Computed values

r2SCAN+rVV10 predicts that PbBiO2I (Cmcm) has a theoretical bandgap energy of 2.30 eV. Experimentally, PbBiO2I (tetragonal, I4/mmm) has a band gap of 1.92 eV (powder, UV-Vis diffuse reflectance).
r2SCAN+U gives FeO(OH) (I41md) a theoretical bandgap energy of 2.47 eV.
HSEsol gives RbKPdI6 (F-43m) a theoretical bandgap energy of 0.46 eV.
r2SCAN+rVV10 gives Rb4Nb3VO12 (I4mm) a theoretical bandgap energy of 1.38 eV.
HSE06 predicts that ZnIn3AsSe4 (P1) has a theoretical bandgap energy of 1.66 eV.
r²SCAN gives MgMn4CoNi4 (P4/m) a theoretical bandgap energy of 0.00 eV.
HSE06 predicts that TaO2Cl (P4/mmm) has a theoretical bandgap energy of 3.94 eV.
r2SCAN+rVV10 gives SrRhP (P-6m2) a theoretical bandgap energy of 0.00 eV.
r²SCAN gives Ca2ZrGeN4 (I-4) a theoretical bandgap energy of 3.26 eV.
HSE06 predicts that Rb2SeBr6 (Fm-3m) has a theoretical bandgap energy of 2.28 eV.
r²SCAN predicts that InAlP2 (Pmc21) has a theoretical bandgap energy of 1.78 eV. Experiment gives Al0.5In0.5P (alloy, F-43m) a smallest direct gap of 2.69 eV (film, 5 K).
HSE06+D3 gives HfSeS2 (P21/m) a theoretical bandgap energy of 1.17 eV.
optB86b-vdW predicts that Cs2Po (Pnma) has a theoretical bandgap energy of 1.38 eV.
PBE gives PbFCl-type GdOCl a theoretical bandgap energy of 3.14 eV.
r2SCAN+rVV10 predicts that BiNbO4 (I41/a) has a theoretical bandgap energy of 3.16 eV. Experiment gives BiNbO4 (phase not stated) a band gap of 2.6 eV.
HSE06 gives Cs2KBiCl6 (Fm-3m) a theoretical bandgap energy of 4.99 eV. In the lab, it shows an optical gap of 3.35 eV (powder, diffuse reflectance).
r2SCAN+rVV10 predicts that La4BiO4I (C2/m) has a theoretical bandgap energy of 0.44 eV.
HSE06 predicts that ErCl3 (Cmcm) (remark: 4f levels left out) has a theoretical bandgap energy of 4.78 eV.
HSE06 predicts that BaLu2Te4 (C2/m) has a theoretical bandgap energy of 1.50 eV.
PBE predicts that L10 PtZn (P4/mmm) has a theoretical bandgap energy of 0.00 eV.
r2SCAN+U+rVV10 predicts that Bi2MnFeO6 (Pm) has a theoretical bandgap energy of 1.20 eV.
r2SCANh predicts that Ba2NH (R-3m) has a theoretical bandgap energy of 1.94 eV.
r²SCAN predicts that CaPdSb (P63/mmc) has a theoretical bandgap energy of 0.00 eV.
HSE06 gives Sr2TiO3F2 (P4/nmm) a theoretical bandgap energy of 3.96 eV. In experiments on Sr2TiO3F2 (P4/nmm), the band gap is 3.36 eV (powder, 295 K, diffuse reflectance).
PBE gives Ta2OsB2 (P4/mbm) a theoretical bandgap energy of 0.00 eV.
r²SCAN predicts that Na2CuMgF6 (P21/c) has a theoretical bandgap energy of 1.06 eV.
HSE06 gives In3O4F (C2/m) a theoretical bandgap energy of 2.45 eV.
DD-r2SCANH gives NaH2BCO5 (P-1) a theoretical bandgap energy of 10.35 eV.
DD-r2SCANH predicts that K2LiAlF6 (P4/mmm) has a theoretical bandgap energy of 13.13 eV.
r2SCAN+U predicts that Rb4Ni3PtF12 (P4/mmm) has a theoretical bandgap energy of 1.68 eV.
r2SCAN+D4 predicts that (C2H3N)2(I2) (C2/m) has a theoretical bandgap energy of 2.57 eV.
r²SCAN gives SrCuN (Cmcm) a theoretical bandgap energy of 0.29 eV.